With HSE06+D3(BJ), we obtain for InGaSTe in P3m1 a calculated band-gap energy of 0.54 eV.
With SG4, we obtain for NiMgGe in P4/nmm a calculated band-gap energy of 0.00 eV.
With HSE, we obtain for YBiV₂O₈ in I4̄m2 a calculated band-gap energy of 4.18 eV. Measurements on Bi0.5Y0.5VO4 (alloy, I41/amd) find a band gap of 2.7 eV (diffuse reflectance onset).
Calculations on Ga₃AlP₂As₂ in P3m1 (+2.4% uniaxial strain along [1-100], other dimensions held) with optB88-vdW yield a calculated band-gap energy of 0.65 eV.
Calculations on Sc₂AlIn₃Se₆ in Cm with LDA (remark: doubtful: the gap is so narrow that the bands may be crossed or inverted) yield a calculated band-gap energy of 0.08 eV.
Calculations on vanadium monoselenide in P6₃/mmc (+1% uniaxial strain along [0001]) with WC (remark: not the ground state) yield a calculated band-gap energy of 0.00 eV.
Calculations on lithium aluminate in R3̄m with LDA yield a calculated band-gap energy of 3.97 eV.
Calculations on BaAg₂GaGe in I4̄m2 with r²SCAN yield a calculated band-gap energy of 0.00 eV.
With optB86b-vdW, we obtain for SrNi₂As₂ in I4/mmm a calculated band-gap energy of 0.00 eV. In the lab, SrNi2As2 (I4/mmm) shows a band gap of 0 eV (a metal, no gap).
Calculations on SrMg2P2 in P-3m1 with TASK yield a calculated band-gap energy of 2.53 eV.
Calculations on Zr₂VMo in Fm3̄m with AM05+SOC (remark: not the ground state) yield a calculated band-gap energy of 0.00 eV.
With HSE, we obtain for Au₂InSn in I4̄m2 (on the lattice of Au2PdSn) a calculated band-gap energy of 0.00 eV.
Calculations on Cs₂TiBr₅I in I4mm (+1% biaxial strain in the (110) plane, other dimensions held) with r²SCAN+rVV10 yield a calculated band-gap energy of 1.33 eV.
With TPSSh, we obtain for In4S4TeSe in Imm2 (+1.5% shear strain between [010] and [001]) a calculated band-gap energy of 2.35 eV.
Calculations on Co7Ge in Fm-3m with r²SCAN yield a calculated band-gap energy of 0.00 eV.
Calculations on TiPdGe in P6̄2m with HSE12+SOC yield a calculated band-gap energy of 0.00 eV.